Calculated properties

trigonal ordered Hf0.25Zr0.75Sb0.5P0.5(11-20) [P3m1], d_slab = 7.6 Å | DFT-PBEsol | E_vac − E_F 4.1 eV
La8AsP3Te4 [R-3m], neutral P interstitial, 32-atom cell | optPBE-vdW | N(E) within ~0.4 eV of E_F 0.441 states/eV per atom
trigonal Rb2KNb3O9 [P3m1] | DFT-PBEsol | single-crystal elastic constant C44 28.99 GPa | ν (Hill average) 0.354 | polycrystalline longitudinal sound velocity 5.521 km s⁻¹ | transverse elastic wave velocity in the polycrystal 2.621 km s⁻¹ | Debye temperature (elastic) 371.2 K
ScZnIn2, (001) film, about 7 Å thick ({0001} on the underlying hexagonal axes) | DFT-HSE06 (remark: doubtful) | N(E) within ~0.2 eV of E_F 0.491 states/eV per atom
trigonal NaSrLaBr6 [P3], neutral sodium self-interstitial, 27-site supercell | PBEsol+D3 | total magnetization of the cell 1 μB | maximum local spin moment 0.335 μB
orthorhombic NbPtGe(001) [Pnma], d_slab = 15.0 Å | r²SCAN+SOC | theoretical bandgap 0.0 eV [observed: bulk NbPtGe (Pnma): band gap = 0 eV (metallic, no gap)]
monoclinic In3Al3N5P [Cm], neutral aluminum vacancy defect (site 2 of 3), 36-atom host supercell, chemical potentials taken from the elemental phases | MACE-MPA-0 (machine-learned potential) | energy of formation 4.5 eV
hexagonal Sc4ZnN3 [P6_3/mmc], iron dopant on a zinc site, x_Fe = 25% | SOGGA11 | N(E) within ~0.4 eV of E_F 0.437 states/eV per atom | maximum local spin moment 2.498 μB